Relaxed structures from a DFT study of Rh on Ta's site in Ta3N5 (Cmcm)

They can include metastable forms and reference structures, such as a clean host or a free molecule. Learned potentials proposed many of the starting structures, and made any amorphous part.

A periodic cell (N50RhTa29, charge +3, atomic moments summing to 0.9 μB), relaxed in r2SCAN with forces of up to 0.27 eV/Å left:
80
Lattice="0 -10.2616 0 0 0 10.2984 -9.6807 -5.1308 0" pbc="T T T"
Ta -9.676 -6.787 0.541
Ta -3.873 -11.637 0.636
N -0.002 -7.2 0.608
Ta -5.798 -6.504 0.631
N -5.796 -12.257 0.734
Ta -7.72 -11.662 0.657
N -3.884 -7.131 0.734
Ta -1.955 -6.526 0.659
N -7.724 -7.114 0.785
N -1.951 -1.976 0.782
N -7.768 -9.795 1.219
N -3.874 -9.785 1.246
N -5.818 -4.653 1.245
N -1.909 -4.658 1.216
N -0.002 -9.896 1.406
N -0.009 -9.515 2.523
N -7.671 -12.516 2.595
Ta -7.724 -8.278 2.577
Ta -3.898 -8.249 2.587
N -5.791 -7.584 2.581
N -2.02 -7.355 2.595
Ta -5.803 -3.115 2.589
Ta -1.973 -3.146 2.581
N -3.89 -2.452 2.58
N -0.002 -2.481 2.562
Rh -0.011 -7.524 2.656
N -3.864 -9.773 3.933
N -5.807 -4.641 3.938
N -7.744 -9.797 3.951
N -1.924 -4.662 3.953
N -7.722 -7.084 4.347
N -5.794 -12.245 4.438
N -3.888 -7.123 4.438
N -1.954 -1.954 4.354
Ta -3.865 -11.622 4.534
Ta -5.808 -6.491 4.541
Ta -1.979 -6.524 4.548
Ta -7.701 -11.659 4.551
N -0.005 -7.253 4.637
Ta -9.675 -6.779 4.61
Ta -7.693 -8.932 5.786
Ta -3.893 -8.901 5.778
N -9.674 -8.262 5.837
Ta -5.784 -3.769 5.781
Ta -1.988 -3.796 5.787
N -5.824 -8.298 5.931
N -3.851 -3.171 5.928
N -7.705 -13.438 5.974
N -1.968 -8.304 5.974
Ta 0.001 -8.722 6.059
N -9.678 -5.55 6.161
N -3.865 -10.751 6.375
N -7.696 -10.744 6.41
N -5.807 -5.62 6.379
N -1.994 -5.61 6.411
N -5.739 -12.936 7.742
Ta -3.805 -12.242 7.738
N -7.801 -7.79 7.716
N -3.926 -7.817 7.741
Ta -5.846 -7.119 7.738
Ta -9.665 -6.995 7.734
N -1.865 -2.656 7.714
N -9.68 -12.911 7.788
Ta -7.586 -12.254 7.76
Ta -2.073 -7.118 7.759
N -7.666 -10.756 9.08
N -3.853 -10.753 9.092
N -5.804 -5.622 9.092
N -2.016 -5.622 9.079
N -9.672 -5.603 9.164
N -7.717 -13.455 9.526
N -9.677 -8.294 9.53
N -5.828 -8.307 9.53
N -1.958 -8.321 9.529
N -3.848 -3.175 9.533
Ta -0.002 -8.774 9.572
Ta -7.71 -8.935 9.677
Ta -3.901 -8.904 9.705
Ta -5.782 -3.773 9.704
Ta -1.976 -3.801 9.675

A periodic cell (N50RhTa29, charge -2), relaxed in r2SCAN:
80
Lattice="0 -10.2616 0 0 0 10.2984 -9.6807 -5.1308 0" pbc="T T T"
Ta -7.741 -11.627 0.605
Ta -3.859 -11.634 0.615
Ta -9.677 -6.493 0.641
Ta -5.812 -6.505 0.619
Ta -1.926 -6.501 0.604
N -9.679 -12.222 0.73
N -5.801 -12.234 0.757
N -7.747 -7.097 0.764
N -3.877 -7.103 0.755
N -1.936 -1.966 0.766
N -7.756 -9.785 1.228
N -3.875 -9.782 1.223
N -0.003 -9.766 1.232
N -5.808 -4.651 1.225
N -1.927 -4.655 1.224
N -7.739 -12.674 2.572
Ta -7.779 -8.252 2.582
Ta -3.888 -8.239 2.568
Ta -0.012 -8.234 2.592
N -5.819 -7.572 2.567
N -1.944 -7.547 2.57
Ta -5.814 -3.105 2.576
Ta -1.924 -3.12 2.584
N -0.002 -2.46 2.558
N -3.863 -2.438 2.573
N -7.741 -9.785 3.933
N -3.879 -9.788 3.912
N -0.004 -9.745 3.864
N -5.802 -4.655 3.915
N -1.946 -4.657 3.932
N -5.787 -12.237 4.371
N -7.763 -7.077 4.384
N -3.893 -7.105 4.368
N -0.001 -7.054 4.399
N -1.915 -1.954 4.389
Ta -7.737 -11.666 4.549
Ta -3.849 -11.64 4.528
Ta -5.823 -6.503 4.53
Ta -1.941 -6.533 4.555
Ta -9.673 -6.384 4.622
Rh -0.005 -8.808 5.733
Ta -7.755 -8.905 5.761
Ta -3.883 -8.905 5.752
Ta -5.804 -3.772 5.766
Ta -1.922 -3.769 5.758
N -7.685 -13.424 5.89
N -9.675 -8.324 5.921
N -5.824 -8.284 5.907
N -2 -8.29 5.902
N -3.85 -3.155 5.904
N -7.712 -10.752 6.385
N -3.875 -10.754 6.371
N -9.674 -5.618 6.428
N -5.791 -5.622 6.371
N -1.958 -5.62 6.385
N -5.786 -12.977 7.727
N -9.675 -12.931 7.736
Ta -7.742 -12.315 7.681
Ta -3.851 -12.29 7.715
N -7.74 -7.85 7.741
N -3.894 -7.85 7.735
Ta -5.807 -7.16 7.721
Ta -1.914 -7.19 7.682
Ta -9.673 -7.108 7.701
N -1.931 -2.704 7.73
N -7.732 -10.75 9.066
N -3.869 -10.749 9.069
N -9.675 -5.615 9.101
N -5.809 -5.618 9.071
N -1.945 -5.619 9.065
N -7.736 -13.433 9.533
N -1.94 -8.303 9.531
N -3.865 -3.165 9.544
N -5.814 -8.295 9.551
N -0.001 -3.163 9.556
Ta -7.762 -8.898 9.664
Ta -3.881 -8.893 9.669
Ta -0.001 -8.892 9.665
Ta -5.808 -3.763 9.677
Ta -1.927 -3.771 9.668

A periodic cell (N50RhTa29), relaxed in r2SCAN with forces of up to 0.19 eV/Å left:
80
Lattice="0 -10.2616 0 0 0 10.2984 -9.6807 -5.1308 0" pbc="T T T"
Ta -7.729 -11.615 0.606
Ta -3.87 -11.628 0.609
Ta -9.678 -6.489 0.638
Ta -5.803 -6.499 0.608
Ta -1.945 -6.485 0.611
N 0 -7.078 0.743
N -5.806 -12.228 0.759
N -7.744 -7.092 0.764
N -3.875 -7.1 0.757
N -1.937 -1.96 0.766
N -7.741 -9.771 1.226
N -3.872 -9.778 1.221
N -5.81 -4.648 1.221
N -1.944 -4.638 1.223
N 0 -9.768 1.265
Ta -0.012 -8.199 2.518
N -7.748 -12.686 2.573
Ta -3.887 -8.251 2.575
Ta -7.758 -8.248 2.565
N -5.807 -7.569 2.573
N -1.946 -7.548 2.571
Ta -5.823 -3.119 2.573
Ta -1.951 -3.112 2.572
N -3.886 -2.44 2.575
N -0.004 -2.443 2.577
N -7.76 -9.781 3.933
N -3.867 -9.79 3.921
N -5.822 -4.66 3.921
N -1.923 -4.649 3.93
N -0.001 -9.761 3.958
N -5.824 -12.255 4.4
N -7.736 -7.102 4.391
N -3.864 -7.122 4.406
N -0.003 -7.105 4.383
N -1.95 -1.966 4.388
Ta -7.752 -11.642 4.53
Ta -3.88 -11.642 4.522
Ta -5.799 -6.509 4.523
Ta -1.927 -6.508 4.532
Ta -9.673 -6.581 4.605
Rh -0.003 -8.887 5.617
Ta -7.723 -8.911 5.776
Ta -3.84 -8.906 5.78
Ta -5.838 -3.773 5.779
Ta -1.951 -3.776 5.776
N -7.809 -13.435 5.93
N -9.675 -8.302 5.898
N -5.787 -8.326 5.912
N -1.87 -8.297 5.924
N -3.887 -3.193 5.903
N -7.723 -10.754 6.382
N -3.867 -10.76 6.367
N -9.671 -5.627 6.359
N -5.815 -5.63 6.365
N -1.964 -5.619 6.381
N -5.812 -12.978 7.7
Ta -7.756 -12.287 7.722
Ta -3.863 -12.288 7.717
N -7.737 -7.822 7.719
N -3.854 -7.849 7.704
Ta -5.793 -7.157 7.719
Ta -1.895 -7.151 7.726
Ta -9.669 -7.08 7.702
N -1.929 -2.683 7.712
N -9.673 -12.919 7.791
N -7.744 -10.734 9.075
N -3.874 -10.747 9.066
N -5.795 -5.615 9.065
N -1.924 -5.603 9.072
N 0.001 -0.466 9.097
N -9.677 -8.269 9.542
N -5.804 -8.289 9.534
N -3.867 -3.158 9.531
N -7.731 -13.421 9.553
N -1.939 -8.289 9.552
Ta -9.68 -14.002 9.655
Ta -7.756 -8.877 9.666
Ta -3.871 -8.891 9.671
Ta -5.808 -3.763 9.675
Ta -1.926 -3.749 9.67

A periodic cell (N50RhTa29, atomic moments summing to 1.7 μB), relaxed in r2SCAN with forces of up to 0.19 eV/Å left:
80
Lattice="0 -10.2616 0 0 0 10.2984 -9.6807 -5.1308 0" pbc="T T T"
Ta -7.74 -11.627 0.608
Ta -3.87 -11.631 0.611
Ta -9.677 -6.49 0.638
Ta -5.804 -6.502 0.61
Ta -1.936 -6.497 0.611
N -0.001 -7.092 0.744
N -5.809 -12.232 0.759
N -7.745 -7.095 0.763
N -3.874 -7.102 0.756
N -1.938 -1.965 0.762
N -7.752 -9.775 1.22
N -3.873 -9.78 1.22
N -5.81 -4.65 1.22
N -1.933 -4.644 1.219
N -9.679 -14.905 1.269
N -7.753 -12.679 2.577
Ta -7.758 -8.248 2.566
Ta -3.882 -8.246 2.571
Ta -0.012 -8.228 2.567
N -5.81 -7.575 2.57
N -1.94 -7.542 2.573
Ta -5.825 -3.116 2.572
Ta -1.949 -3.118 2.568
N -3.882 -2.445 2.573
N -0.006 -2.431 2.575
N -7.757 -9.784 3.929
N -3.864 -9.79 3.916
N -5.816 -4.661 3.917
N -1.924 -4.653 3.927
N -0.019 -9.742 3.968
N -5.814 -12.247 4.392
N -7.746 -7.101 4.381
N -3.873 -7.119 4.394
N -0.004 -7.099 4.412
N -1.939 -1.97 4.384
Ta -7.754 -11.642 4.541
Ta -3.877 -11.64 4.525
Ta -5.805 -6.511 4.523
Ta -1.931 -6.509 4.535
Ta -9.679 -6.521 4.561
Rh -0.004 -8.862 5.727
Ta -7.744 -8.9 5.765
Ta -3.865 -8.908 5.765
Ta -5.816 -3.778 5.768
Ta -1.937 -3.77 5.77
N -7.762 -13.445 5.907
N -9.677 -8.27 5.902
N -5.806 -8.312 5.909
N -1.911 -8.313 5.908
N -3.868 -3.18 5.905
N -3.877 -10.758 6.367
N -7.734 -10.748 6.382
N -9.663 -5.588 6.369
N -5.803 -5.629 6.365
N -1.946 -5.62 6.377
N -5.805 -12.977 7.707
Ta -7.744 -12.29 7.712
Ta -3.859 -12.288 7.719
N -7.741 -7.817 7.722
N -3.86 -7.85 7.707
Ta -5.788 -7.158 7.718
Ta -1.899 -7.159 7.716
Ta -9.664 -7.096 7.718
N -1.925 -2.685 7.717
N -9.671 -12.941 7.761
N -7.743 -10.741 9.069
N -3.871 -10.748 9.067
N -9.676 -5.598 9.096
N -5.798 -5.618 9.065
N -1.931 -5.61 9.066
N -7.735 -13.421 9.545
N -9.678 -8.273 9.534
N -5.806 -8.293 9.534
N -1.937 -8.291 9.543
N -3.868 -3.164 9.533
Ta -9.68 -14.006 9.673
Ta -7.752 -8.886 9.669
Ta -3.873 -8.894 9.672
Ta -5.809 -3.765 9.674
Ta -1.93 -3.757 9.669

A periodic cell (N50RhTa29, charge +2), relaxed in r2SCAN with forces of up to 1.27 eV/Å left:
80
Lattice="0 -10.2616 0 0 0 10.2984 -9.6807 -5.1308 0" pbc="T T T"
Ta -7.739 -11.618 0.596
Ta -3.871 -11.634 0.594
Ta -9.613 -6.471 0.601
Ta -5.752 -6.49 0.6
N -5.808 -12.236 0.745
Ta -1.916 -6.509 0.674
N -1.898 -1.963 0.733
N -9.664 -12.234 0.755
N -7.696 -7.094 0.75
N -3.842 -7.113 0.78
N -9.656 -14.905 1.212
N -7.701 -9.761 1.206
N -3.854 -9.787 1.22
N -5.84 -4.655 1.209
N -1.974 -4.633 1.232
N -9.647 -7.503 2.544
Ta -1.986 -3.083 2.536
N -3.875 -2.442 2.543
Ta -9.664 -13.416 2.636
N -7.752 -12.697 2.578
Ta -7.642 -8.255 2.561
Ta -3.816 -8.294 2.617
N -5.736 -7.605 2.595
N -1.91 -7.543 2.566
Ta -5.836 -3.123 2.553
N -7.743 -9.745 3.931
N -5.709 -4.663 3.9
N -1.847 -4.587 3.887
N -3.727 -9.808 3.958
N -0.013 -9.776 3.981
N -5.809 -12.252 4.347
Ta -9.64 -6.555 4.27
N -7.683 -7.04 4.355
N -0.009 -7.04 4.386
Ta -1.878 -6.386 4.424
N -1.941 -1.994 4.375
Ta -3.893 -11.665 4.517
Ta -7.742 -11.637 4.548
N -3.771 -7.191 4.496
Ta -5.733 -6.478 4.52
Ta -7.792 -8.844 5.746
Rh -0.093 -8.735 5.748
Ta -4.009 -8.939 5.827
Ta -5.826 -3.754 5.763
Ta -1.925 -3.684 5.788
N -7.683 -13.347 5.88
N -5.841 -8.364 5.918
N -9.669 -7.978 5.894
N -3.839 -3.179 5.894
N -1.776 -9.644 6.277
N -5.818 -5.635 6.349
N -1.903 -5.638 6.299
N -4.183 -10.819 6.354
N -7.832 -10.681 6.376
N -0.934 -10.452 6.623
Ta -7.764 -12.272 7.645
N -3.745 -7.835 7.575
N -5.797 -13.006 7.716
Ta -3.912 -12.293 7.702
N -7.724 -7.749 7.729
N -0.036 -7.718 7.705
Ta -5.776 -7.125 7.728
N -1.94 -2.76 7.734
Ta -1.869 -6.958 7.813
Ta -0.008 -2.018 7.856
N -9.603 -5.571 9.026
N -7.704 -10.727 9.059
N -3.789 -10.75 9.057
N -5.733 -5.616 9.064
N -1.873 -5.569 9.11
N -7.745 -13.393 9.499
N -9.651 -8.275 9.501
N -5.733 -8.3 9.484
Ta -7.668 -8.894 9.649
N -1.916 -8.251 9.557
N -3.879 -3.162 9.553
Ta -9.664 -13.958 9.695
Ta -3.807 -8.907 9.693
Ta -5.823 -3.747 9.667
Ta -1.966 -3.702 9.717

A periodic cell (N50RhTa29, charge +4), relaxed in r2SCAN with forces of up to 0.22 eV/Å left:
80
Lattice="0 -10.2616 0 0 0 10.2984 -9.6807 -5.1308 0" pbc="T T T"
Ta -7.737 -11.626 0.606
Ta -3.879 -11.631 0.602
Ta -9.625 -6.494 0.616
Ta -5.744 -6.486 0.615
N -9.658 -12.265 0.747
Ta -1.907 -6.524 0.679
N -1.909 -1.97 0.737
N -5.812 -12.24 0.754
N -7.697 -7.099 0.751
N -3.832 -7.111 0.784
N -9.667 -14.928 1.203
N -7.671 -9.776 1.216
N -3.834 -9.784 1.221
N -5.84 -4.649 1.216
N -1.977 -4.643 1.23
Ta -7.637 -8.266 2.543
N -9.654 -7.531 2.526
Ta -1.999 -3.097 2.53
Ta -9.638 -13.457 2.602
N -7.773 -12.675 2.596
Ta -3.812 -8.287 2.6
N -5.731 -7.603 2.592
N -1.877 -7.541 2.579
Ta -5.838 -3.117 2.555
N -3.887 -2.446 2.558
N -7.839 -9.757 3.92
N -3.784 -9.79 3.945
N -5.724 -4.651 3.905
N -1.837 -4.597 3.889
N -9.512 -14.93 4.003
Ta -9.63 -6.582 4.25
N -7.687 -7.074 4.336
N -5.819 -12.224 4.366
Ta -1.904 -6.389 4.424
N -1.94 -1.988 4.375
Ta -7.729 -11.613 4.525
Ta -3.89 -11.647 4.506
N -3.769 -7.168 4.5
N -0.031 -7.23 4.521
Ta -5.757 -6.477 4.508
Rh -9.482 -13.934 5.814
Ta -4.095 -8.92 5.809
Ta -7.827 -8.849 5.757
Ta -5.77 -3.766 5.759
Ta -1.917 -3.691 5.79
N -7.683 -13.345 5.899
N -5.896 -8.336 5.897
N -9.676 -7.964 5.901
N -3.837 -3.188 5.886
N -1.885 -9.398 6.136
N -1.878 -5.659 6.3
N -5.815 -5.628 6.344
N -4.117 -10.8 6.359
N -7.832 -10.695 6.365
N -1.118 -10.225 6.415
N -3.764 -7.815 7.564
N -5.802 -12.988 7.702
Ta -3.9 -12.276 7.719
Ta -7.74 -12.23 7.712
N -7.711 -7.789 7.747
N -0.014 -7.739 7.706
Ta -5.774 -7.114 7.74
N -1.944 -2.724 7.724
Ta -1.882 -6.952 7.831
Ta -9.665 -7.227 7.914
N -9.64 -5.597 8.977
N -7.69 -10.723 9.073
N -3.801 -10.749 9.066
N -5.744 -5.618 9.069
N -1.89 -5.568 9.113
N -7.743 -13.406 9.505
N -9.65 -8.313 9.534
N -5.722 -8.292 9.5
N -1.912 -8.255 9.546
N -3.887 -3.16 9.55
Ta -9.665 -13.973 9.666
Ta -7.636 -8.889 9.672
Ta -3.804 -8.905 9.7
Ta -5.826 -3.753 9.671
Ta -1.993 -3.71 9.734

A periodic cell (N50RhTa29, charge +4, atomic moments summing to 1.7 μB), relaxed in r2SCAN with forces of up to 0.31 eV/Å left:
80
Lattice="0 -10.2616 0 0 0 10.2984 -9.6807 -5.1308 0" pbc="T T T"
Ta -7.738 -11.622 0.604
Ta -3.885 -11.63 0.6
Ta -9.627 -6.482 0.617
Ta -5.751 -6.48 0.607
N -7.702 -7.1 0.745
Ta -1.928 -6.507 0.671
N -1.912 -1.965 0.734
N -9.668 -12.247 0.758
N -5.817 -12.24 0.752
N -3.845 -7.107 0.771
N -9.668 -14.915 1.222
N -7.676 -9.77 1.206
N -3.844 -9.783 1.216
N -5.851 -4.646 1.214
N -1.996 -4.632 1.229
Ta -7.639 -8.258 2.536
N -9.653 -7.525 2.534
Ta -2.005 -3.085 2.529
Ta -9.656 -13.395 2.591
N -7.764 -12.676 2.583
Ta -3.817 -8.291 2.603
N -5.735 -7.599 2.587
N -1.904 -7.53 2.56
Ta -5.837 -3.119 2.562
N -3.892 -2.438 2.559
N -3.761 -9.795 3.946
N -7.794 -9.747 3.919
N -5.709 -4.664 3.905
N -1.837 -4.574 3.889
N -9.578 -14.917 4.012
N -7.686 -7.07 4.347
Ta -9.632 -6.592 4.262
N -5.833 -12.242 4.378
N -0.029 -7.14 4.438
Ta -1.886 -6.37 4.408
N -1.942 -1.976 4.38
Ta -7.749 -11.596 4.514
Ta -3.896 -11.643 4.515
N -3.763 -7.181 4.497
Ta -5.739 -6.495 4.499
Rh -9.48 -13.999 5.774
Ta -4.062 -8.918 5.817
Ta -7.813 -8.847 5.761
Ta -5.749 -3.784 5.763
Ta -1.91 -3.693 5.793
N -7.692 -13.393 5.888
N -5.87 -8.358 5.901
N -9.672 -7.973 5.902
N -3.831 -3.19 5.894
N -1.806 -9.519 6.257
N -1.881 -5.656 6.292
N -5.796 -5.642 6.338
N -4.128 -10.804 6.36
N -7.847 -10.7 6.359
N -1.027 -10.333 6.562
N -3.752 -7.815 7.565
N -5.818 -12.989 7.696
Ta -3.911 -12.278 7.719
Ta -7.758 -12.227 7.705
N -7.715 -7.777 7.737
N -0.023 -7.753 7.677
Ta -5.771 -7.12 7.738
N -1.946 -2.727 7.729
Ta -1.875 -6.948 7.823
Ta -9.674 -7.194 7.902
N -9.632 -5.586 9.013
N -7.707 -10.725 9.061
N -3.801 -10.747 9.064
N -5.752 -5.617 9.062
N -1.882 -5.563 9.106
N -7.752 -13.394 9.504
N -9.654 -8.297 9.518
N -5.729 -8.297 9.491
N -1.912 -8.249 9.548
N -3.894 -3.16 9.546
Ta -9.669 -13.967 9.685
Ta -7.651 -8.883 9.662
Ta -3.806 -8.901 9.697
Ta -5.833 -3.751 9.669
Ta -1.99 -3.701 9.725

A periodic cell (N50RhTa29, charge -4), relaxed in r2SCAN with forces of up to 0.18 eV/Å left:
80
Lattice="0 -10.2616 0 0 0 10.2984 -9.6807 -5.1308 0" pbc="T T T"
Ta -7.742 -11.629 0.594
Ta -3.87 -11.639 0.635
Ta -5.815 -6.514 0.64
Ta -1.933 -6.514 0.622
Ta -0.002 -1.35 0.584
N -0.002 -7.073 0.732
N -5.806 -12.235 0.764
N -7.76 -7.085 0.775
N -3.887 -7.106 0.77
N -1.939 -1.965 0.777
N -0.064 -9.762 1.126
N -7.75 -9.785 1.233
N -3.907 -9.787 1.239
N -5.792 -4.656 1.234
N -1.934 -4.663 1.237
N -7.734 -12.676 2.569
Ta -7.789 -8.271 2.584
Ta -0.001 -8.275 2.568
Ta -3.887 -8.247 2.598
N -5.823 -7.567 2.572
N -1.954 -7.578 2.571
Ta -5.823 -3.119 2.592
Ta -1.933 -3.135 2.579
N -0.008 -2.532 2.554
N -3.88 -2.436 2.575
N -9.556 -15.05 3.561
N -7.758 -9.809 3.932
N -3.873 -9.778 3.933
N -1.965 -4.683 3.933
N -5.834 -4.648 3.926
N -5.8 -12.232 4.386
N -7.752 -7.096 4.386
N -3.897 -7.091 4.383
N -0.005 -7.12 4.374
N -1.939 -1.963 4.365
Ta -3.855 -11.624 4.55
Ta -7.757 -11.684 4.56
Ta -1.937 -6.571 4.597
Ta -5.835 -6.495 4.551
Ta -0.001 -1.303 4.557
Rh -0.092 -9.037 5.389
Ta -1.939 -3.782 5.731
Ta -7.762 -8.911 5.763
Ta -3.865 -8.87 5.81
Ta -5.84 -3.732 5.795
N -5.825 -8.284 5.899
N -3.865 -3.151 5.907
N -0.005 -3.238 5.885
N -7.712 -13.384 5.96
N -1.981 -8.255 5.96
N -7.703 -10.74 6.392
N -3.853 -10.747 6.39
N -5.832 -5.613 6.386
N -1.927 -5.604 6.401
N -0.08 -0.519 6.373
Ta -0.016 -1.962 7.644
Ta -7.752 -12.318 7.669
Ta -3.85 -12.29 7.728
N -7.752 -7.853 7.732
Ta -5.827 -7.154 7.724
Ta -1.907 -7.172 7.701
N -1.94 -2.714 7.735
N -5.765 -12.987 7.758
N -3.924 -7.857 7.755
N -0.002 -7.595 7.949
N -9.633 -5.616 9.047
N -7.696 -10.737 9.077
N -3.884 -10.748 9.083
N -5.805 -5.619 9.081
N -2.013 -5.616 9.09
N -1.974 -8.314 9.547
N -7.717 -13.437 9.552
Ta -0.009 -8.863 9.608
N -5.834 -8.285 9.57
N -3.859 -3.156 9.569
N -0.011 -3.169 9.552
Ta -7.774 -8.896 9.664
Ta -3.902 -8.892 9.687
Ta -5.805 -3.766 9.681
Ta -1.933 -3.774 9.673

A periodic cell (N50RhTa29, charge -1, atomic moments summing to 0.9 μB), relaxed in r2SCAN:
80
Lattice="0 -10.2616 0 0 0 10.2984 -9.6807 -5.1308 0" pbc="T T T"
Ta -7.736 -11.628 0.605
Ta -3.864 -11.636 0.612
Ta -9.676 -6.499 0.638
Ta -5.805 -6.507 0.615
Ta -1.931 -6.499 0.606
N -9.679 -12.225 0.742
N -5.803 -12.236 0.759
N -7.743 -7.1 0.764
N -3.873 -7.106 0.757
N -1.936 -1.97 0.765
N -7.747 -9.784 1.225
N -3.873 -9.785 1.222
N -0.002 -9.776 1.25
N -5.809 -4.654 1.223
N -1.935 -4.652 1.223
N -7.742 -12.683 2.575
Ta -7.768 -8.255 2.575
Ta -3.886 -8.249 2.571
Ta -0.01 -8.23 2.565
N -5.811 -7.576 2.571
N -1.94 -7.552 2.572
Ta -5.815 -3.116 2.575
Ta -1.933 -3.121 2.578
N -0.001 -2.454 2.566
N -3.871 -2.444 2.575
N -9.679 -14.886 3.914
N -7.754 -9.789 3.931
N -3.867 -9.792 3.917
N -5.81 -4.66 3.919
N -1.928 -4.658 3.929
N -5.801 -12.248 4.386
N -7.75 -7.097 4.386
N -3.879 -7.115 4.384
N -0.001 -7.089 4.396
N -1.927 -1.969 4.388
Ta -7.74 -11.658 4.536
Ta -3.858 -11.644 4.527
Ta -5.812 -6.509 4.527
Ta -1.935 -6.523 4.539
Ta -9.671 -6.465 4.603
Rh -0.007 -8.85 5.695
Ta -7.744 -8.909 5.764
Ta -3.864 -8.908 5.764
Ta -5.82 -3.775 5.773
Ta -1.932 -3.776 5.765
N -7.737 -13.432 5.904
N -9.675 -8.313 5.911
N -5.808 -8.307 5.911
N -1.943 -8.299 5.909
N -3.865 -3.174 5.905
N -7.717 -10.756 6.381
N -3.869 -10.759 6.37
N -9.67 -5.629 6.392
N -5.805 -5.629 6.369
N -1.956 -5.625 6.38
N -5.801 -12.979 7.716
Ta -7.75 -12.305 7.698
Ta -3.858 -12.293 7.716
N -7.739 -7.838 7.73
N -3.874 -7.849 7.721
Ta -5.799 -7.163 7.72
Ta -1.905 -7.175 7.701
Ta -9.671 -7.112 7.707
N -1.932 -2.699 7.723
N -9.675 -12.946 7.753
N -3.87 -10.752 9.069
N -7.743 -10.748 9.07
N -9.678 -5.613 9.097
N -5.801 -5.621 9.069
N -1.931 -5.618 9.068
N -7.736 -13.431 9.541
N -5.808 -8.297 9.542
N -1.938 -8.299 9.54
N -3.868 -3.167 9.537
N 0 -3.158 9.548
Ta -7.758 -8.892 9.665
Ta -3.875 -8.896 9.671
Ta 0 -8.891 9.662
Ta -5.81 -3.768 9.677
Ta -1.93 -3.767 9.67

A periodic cell (N50RhTa29, charge +1, atomic moments summing to 0.7 μB), relaxed in r2SCAN with forces of up to 0.85 eV/Å left:
80
Lattice="0 -10.2616 0 0 0 10.2984 -9.6807 -5.1308 0" pbc="T T T"
Ta -7.74 -11.602 0.601
Ta -3.877 -11.631 0.595
Ta -9.625 -6.459 0.607
Ta -5.761 -6.494 0.594
N -5.811 -12.229 0.749
Ta -1.915 -6.504 0.675
N -1.903 -1.952 0.734
N -9.664 -12.213 0.757
N -7.709 -7.088 0.757
N -3.85 -7.108 0.781
N -9.664 -14.89 1.215
N -3.855 -9.782 1.214
N -7.731 -9.743 1.214
N -5.837 -4.657 1.212
N -1.964 -4.624 1.231
Ta -1.964 -3.068 2.547
N -3.877 -2.441 2.538
Ta -9.662 -13.401 2.627
N -7.745 -12.689 2.575
Ta -3.834 -8.289 2.615
Ta -7.679 -8.229 2.583
N -5.752 -7.599 2.607
N -9.659 -7.458 2.589
N -1.916 -7.541 2.566
Ta -5.834 -3.13 2.553
N -3.768 -9.822 3.934
N -7.721 -9.739 3.934
N -5.723 -4.681 3.909
N -1.858 -4.594 3.885
N -9.674 -14.874 3.967
N -5.811 -12.268 4.348
N -9.679 -12.132 4.378
N -7.7 -7.033 4.391
Ta -9.669 -6.508 4.388
Ta -1.878 -6.394 4.427
N -1.958 -2.017 4.378
Ta -3.903 -11.676 4.508
N -3.764 -7.207 4.497
Ta -5.73 -6.513 4.545
Ta -7.732 -11.628 4.554
Rh -0.119 -8.69 5.726
Ta -3.853 -8.982 5.834
Ta -7.738 -8.842 5.762
Ta -5.83 -3.768 5.752
Ta -1.92 -3.695 5.789
N -7.699 -13.356 5.885
N -5.785 -8.362 5.933
N -9.662 -8.058 5.91
N -3.85 -3.191 5.903
N -1.791 -9.692 6.203
N -4.197 -10.828 6.349
N -1.913 -5.643 6.304
N -7.786 -10.688 6.38
N -0.855 -10.552 6.41
N -5.8 -5.635 6.366
Ta -7.761 -12.276 7.649
N -3.737 -7.833 7.609
N -5.806 -13.009 7.719
Ta -3.922 -12.296 7.699
N -7.73 -7.733 7.724
N -0.033 -7.729 7.715
Ta -5.765 -7.156 7.704
N -1.948 -2.744 7.729
Ta -1.868 -6.974 7.814
Ta -0.031 -1.987 7.815
N -9.608 -5.563 9.036
N -7.719 -10.716 9.064
N -3.804 -10.747 9.054
N -5.744 -5.619 9.066
N -1.868 -5.567 9.106
N -7.745 -13.389 9.508
N -9.663 -8.252 9.49
N -5.745 -8.302 9.488
N -1.916 -8.244 9.575
N -3.879 -3.163 9.553
Ta -9.664 -13.963 9.681
Ta -7.693 -8.878 9.651
Ta -3.813 -8.901 9.684
Ta -5.824 -3.755 9.664
Ta -1.958 -3.7 9.715
